DFT results

With HSE12s, we obtain for VPd2 in Immm a volume of 14.0 Å³/atom. In experiments on VPd2 (Immm), the volume is 14.18 Å³/atom (diffraction). Calculations on PbCdSe2 in P3m1 with r2SCAN+rVV10 yield a lattice constant a of 4.152 Å, a lattice constant c of 15.03 Å, a density of 7.071 g/cm³ and a mean distance to the nearest neighbour of 2.750 Å. With HISS, we obtain for ScNbMoGa in P4mm (ε_biax = +0.5% in the (110) plane) a volume of 17.6 Å³/atom. With DFT (r2SCAN), we obtain for Pt2Ge in I4/mmm (on the lattice of Pt2Si) a phonon-limited resistivity at 300 K of 4.9 μΩ cm. With SG4, we obtain for ScZrSi2Bi2 in P4mm a calculated band gap of 0.00 eV. Calculations on VAu in Cmmm with DFT (LDA) yield a volume of 14.7 Å³/atom. Calculations on Ca2Ag3 in Immm with WC (remark: doubtful: it includes the strain energy of another functional's geometry) yield an energy of formation of -0.28 eV/atom. With DFT-PBEsol, we obtain for TiPtRhZn in I-4m2 a resistivity times mean free path, ρλ (along c) of 5.498 10⁻¹⁶ Ω m², a Poisson's ratio (Hill average) of 0.323, a longitudinal speed of sound in a polycrystal of 5.236 km/s, a transverse speed of sound in a polycrystal of 2.679 km/s and an elastic Debye temperature of 370.4 K. Calculations on Ga4P2AsSb in P-4m2 with DFT-PBEsol yield an energy of formation of -0.27 eV/atom. Calculations on Ti3Pt4 in I4/mmm (ε = +1.6% along [100], all other strain components zero) with DFT (r2SCAN) yield a mean distance to the nearest neighbour of 2.638 Å, a shortest distance from Ti to its first shell of neighbours of 2.590 Å and a longest distance from Ti to its first shell of neighbours of 3.399 Å. With r2SCAN+D3(BJ), we obtain for TaMoRu3Ir3 in P-6m2 a calculated band gap of 0.00 eV. Calculations on In3P2As in C222 with DFT-PBEsol (remark: doubtful: the gap is so narrow that the bands may be inverted) yield a mean electron mass of 0.02 m_e. Calculations on BaMn2Sb2 in I4/mmm (ε = +3% along [100], all other strain components zero) with MACE-MPA-0 (machine-learned potential) (remark: not the ground state; without LO-TO splitting) yield a top optical phonon of 163 cm-1. With rVV10, we obtain for Pt4S2Se5Te in P3m1 (+1.5% biaxial strain in (0001), no Poisson relaxation) a lowest optical phonon at the zone centre (negative if imaginary) of 20.51 cm⁻¹. With DFT-PBEsol, we obtain for B2PSb in R3m (+4.5% biaxial strain in (0001), no Poisson relaxation) a calculated smallest direct gap of 0.857 eV. Calculations on SnGe5Se5Te in P3m1 with DFT (r2SCAN) yield a lattice constant a of 4.010 Å, a lattice constant c of 21.69 Å, a density of 5.521 g/cm³ and a mean distance to the nearest neighbour of 2.694 Å. Calculations on LiYAuIn in F-43m with TASK yield a mean electron mass of 0.46 m_e. With PET-MAD-S 1.6 (machine-learned potential), we obtain for Mg4SiGeO8 in F-43m a bulk modulus of 172 GPa. With HISS, we obtain for HfIn2Ga in I-4m2 an elastic Debye temperature of 286.5 K. With MACE-MPA-0 (machine-learned potential), we obtain for SrLuSb in I4/mmm an elastic constant C44 of 20.93 GPa, a Poisson's ratio (Hill average) of 0.261, a longitudinal speed of sound in a polycrystal of 3.178 km/s, a transverse speed of sound in a polycrystal of 1.808 km/s and an elastic Debye temperature of 187.8 K. With DFT-PBEsol, we obtain for InGa3AlAs5 in Imm2 a calculated band gap of 0.37 eV. With DFT (r2SCAN), we obtain for Zr3GeO8 in I-42m (ε_biax = -1% in the (110) plane) a lattice constant a of 5.010 Å, a lattice constant c of 10.39 Å, a density of 6.041 g/cm³, a mean distance to the nearest neighbour of 1.939 Å, a shortest distance from Ge to its first shell of neighbours of 1.769 Å and a longest distance from Ge to its first shell of neighbours of 1.777 Å. When unstrained Zr3GeO8 (I-42m) is measured, a = 5.005, c = 10.452 Å (diffraction). Calculations on Ca2GaSn in P4/mmm with OFR2 yield an energy of formation of -0.53 eV/atom. Calculations on GaGe2Sb in I-42d (under 6 GPa pressure) with MACE-MPA-0 (machine-learned potential) yield a volume of 24.3 Å³/atom.